We ran DFT-PBEsol on La3Ni2Ge2 [Immm] and found that its magnetic moment is 0.00 Bohr magnetons per atom.
When ZnHg4Te5 [R3m] is calculated with HSE06+D3, the calculated minimum vertical gap between the valence and conduction bands is 0.34 eV, the calculated band gap with SOC is 0.00 eV, the calculated density is 7.75 g/cm3 and the energy above the convex hull of competing phases is 12 meV per atom.
We ran DFT-r2SCAN on a Tl2Te3(10-1) slab [C2/c] and found that its VBM depth below vacuum is 4.79 eV.
We ran r2SCAN+U on W2ZnCuO8 [P-1] (remark: the magnetic order is undecided) and found that its largest atom-resolved magnetic moment is 0.70 μB, its saturation magnetization is 0.09 T and its energy of the lowest non-ferromagnetic order relative to the ferromagnetic state is -1 meV per magnetic atom.
We ran DFT-r2SCAN on Rh4Ca3Ge4 [I-43m] and found that its shear modulus is 41 GPa and its modulus of elasticity in tension is 109 GPa.
We ran DFT-r2SCAN on Nb2Ga3 [P4/m] and found that its signed spin polarisation of the current (majority +, minority −) is 0.00 %, its lowest Drude plasma frequency in any crystal direction is 3.17 eV, its ħω_p (largest principal component) is 3.39 eV, its bulk resistivity times mean free path, ρ0λ is 18.3 10⁻¹⁶ Ω m², its resistivity times electron mean free path along the axis where the product is smallest is 16.3 10⁻¹⁶ Ω m² and its ρλ figure of merit along the least favorable axis is 19.5 10⁻¹⁶ Ω m².
In experiments on LuLaO3 (Pnma), the optical gap is 5.6 eV (at an unstated temperature, on a single crystal) and the optical gap is 5.6 eV (perovskite). When orthorhombic LuLaO3 is calculated with DFT-HSE06, the calculated minimum vertical gap between the valence and conduction bands is 6.36 eV, the calculated band gap with SOC is 6.33 eV, the calculated density is 8.19 g/cm3 and the energy above the convex hull of competing phases is 9 meV per atom.
We ran DFT-r2SCAN on Sc5PS4 [Immm] and found that its calculated density is 3.56 g/cm3, its energy above the convex hull of competing phases is 9 meV per atom, its cohesion energy is 5.59 eV atom⁻¹ and its electronic DOS g(EF) is 0.47 per eV per atom.
We ran r2SCAN+rVV10 on Zr2Cd3O7 [Cmc2_1] and found that its mean atomic volume is 13.0 Å³/atom.
We ran DFT-r2SCAN on Ag2Cu2O3 [I41/amd] and found that its magnetic moment is 0.00 Bohr magnetons per atom.
We ran DFT-HSE06 on Zn2GeSiP4 [I-4] (temperature: 300) and found that its largest principal value of the lattice thermal conductivity tensor at 300 K (HSE06, phonon BTE) is 30.45 W/mK, its mean lattice contribution to the thermal conductivity at 300 K with all elements monoisotopic (Boltzmann equation, HSE06) is 31.40 W/mK, its proportion of heat-carrying phonon scattering due to 4-phonon interactions at 300 K (Peierls-Boltzmann equation, HSE06 hybrid functional) is 6.1 %, its phonon mean free path at 50% cumulative lattice thermal conductivity at 300 K (BTE, HSE06) is 664.5 nm, its κL along a at 300 K (HSE06, BTE) is 30.45 W/mK and its BTE-calculated LTC along the b axis at 300 K using HSE06 is 30.45 W/mK.
When WMnO4 [P2/c] is calculated with derived from Berry phases for the Born charges (r2SCAN+U), the largest principal Born effective charge of W is 7.42 e.
When TaFeMn2O6 [R3] is calculated with HSE06, on the structure from r2SCAN+U, of the electrons alone, at long wavelengths, the birefringence is 0.151 and the optical index n is 2.223.
We ran Meep, on r2SCAN on Hf2ZnN [P63/mmc] and found that its extinction ratio of the wire grid at 248 nm is 17.7 dB and its wire-grid polarizer transmittance at 248 nm is 43 %.
When GeSi3O8 [P3221] is calculated with G0W0 from r2SCAN (with r2SCAN's spin-orbit coupling added), the calculated direct QP gap (G₀W₀+SOC) is 8.89 eV and the calculated energy of the minimum direct gap above Eg in G₀W₀ with SO coupling is 0.04 eV.
We ran DFT-r2SCAN on CrTmB4 [Pbam] and found that its formation energy is -0.75 eV atom⁻¹.